Simulation summary

Compound & Space group & System & Method & Remark & Result & experiment \\
\hline
titanium orthosilicate & F-43m & - & r2SCAN meta-GGA & - & shear modulus (Hill average) 27.72 GPa; Young's modulus (Hill average) 77.29 GPa; Poisson's ratio (Hill average) 0.394; longitudinal speed of sound in a polycrystal 9.152 km/s; transverse speed of sound in a polycrystal 3.827 km/s & - \\
HfZr2TiO8 & Pm & +1% uniaxial strain along [001], other dimensions held & GGA-PBEsol & - & energy relative to the unstrained cell 0.659 meV/atom; uniaxial stress, positive in tension 1.351 GPa & - \\
MnPtCoPd & P4mm & on the lattice of MnFeCoPd & GGA-PBEsol & - & density of states within about 0.2 eV of the Fermi level 1.342 states/eV per atom; mean Fermi velocity 2.221 10⁵ m/s; spin polarisation near the Fermi level -42.30 %; largest spin moment on one atom 3.367 μB; Drude plasma energy (mean over directions) 5.640 eV; Drude plasma energy (in the basal plane) 5.784 eV & - \\
In3Ga2AlP6 & C2 & - & PET-OMat-S (machine-learned potential) & - & bulk modulus 68 GPa & - \\
BiSbSe3 & - & atomically thin sheet, +2% biaxial strain in its plane & DFT-LDA & without LO-TO splitting & highest zone-center phonon frequency 195 cm-1 & - \\
silicon(IV) oxide & P6_222 & - & PBE0 & - & theoretical band gap 8.09 eV & SiO2 (phase not stated): band gap = 8.6 eV (bulk) \\
LaGaSc2O6 & R3 & - & r2SCAN meta-GGA & - & theoretical smallest direct gap 4.900 eV & - \\
AgIn2Sn2 & Fmm2 & - & TPSS & - & volume 24.6 Å³/atom & - \\
ZnGa2S2Se2 & Cmm2 & - & DFT-LDA & without LO-TO splitting & highest zone-center phonon frequency 335 cm-1 & - \\
Mg6Se5Te & P3m1 & - & r2SCAN meta-GGA & without LO-TO splitting & highest zone-center phonon frequency 330 cm-1 & - \\
Y2Sc5InN8 & P4/mmm & - & r2SCAN meta-GGA & - & elastic constant C33 367.6 GPa; elastic constant C44 146.4 GPa; Poisson's ratio (Hill average) 0.212; longitudinal speed of sound in a polycrystal 8.495 km/s; transverse speed of sound in a polycrystal 5.133 km/s; elastic Debye temperature 729.3 K & - \\
2H-carborundum & P6_3mc & -1.5% uniaxial strain along [0001] & DFT-LDA & - & lowest optical phonon at the zone centre (negative if imaginary) 263.8 cm⁻¹ & - \\
ZnTlGaO4 & R3m & - & SevenNet-l3i5+D3(BJ) (machine-learned potential) & - & volume 12.6 Å³/atom & - \\
Pb2HfTiO6 & P4mm & -0.8% biaxial strain in the (001) plane & MACE-MPA-0 (machine-learned potential) & - & volume 13.9 Å³/atom & - \\
NaLaHf2O6 & Fm-3m & - & GGA-PBEsol & - & volume 13.3 Å³/atom & - \\
ordered Zr0.75Ti0.25Se2 & P-43m & - & DFT-LDA & - & formation energy -1.07 eV/atom & - \\
PtNi3 & C2/m & -0.5% uniaxial strain along [001] & GGA-PBE & - & volume 12.2 Å³/atom & - \\
ordered Ba0.5Ca0.5H2 & Pmn2_1 & - & SevenNet-l3i5 (machine-learned potential) & without LO-TO splitting & highest zone-center phonon frequency 1038 cm-1 & - \\
ordered Mg1.5Cd1.5P2 & P-42m & - & PET-OMat-S (machine-learned potential) & - & formation energy -0.18 eV/atom & - \\
Sc5In2N7 & C2/m & C2/m order with 48% unlike pairs & GGA-PBE & - & energy relative to the C2/m order with 38% unlike pairs 6.832 meV/atom & - \\
Ba3SrNb2O9 & P6_3/mmc & at 4 GPa & GGA-PBE & - & volume 16.3 Å³/atom & Ba3SrNb2O9 (P63/mmc) at ambient pressure: volume = 16.33 Å³/atom (diffraction) \\
ordered HgSe0.5Te0.5 & P3m1 & -2.4% uniaxial strain along [11-20] & DFT-LDA & - & energy relative to the unstrained cell 2.159 meV/atom; uniaxial stress, positive in tension -0.956 GPa & - \\
GaInO3 & Cm & - & HSE06@PBE & - & theoretical smallest direct gap 2.637 eV & GaInO3 (β-Ga2O3 type, C2/m): band gap = 3.3 eV (approximate) \\
ordered Zr0.2Ti0.8N & R-3m & - & PET-OMat-S (machine-learned potential) & - & lowest optical phonon at the zone centre (negative if imaginary) 116.9 cm⁻¹ & - \\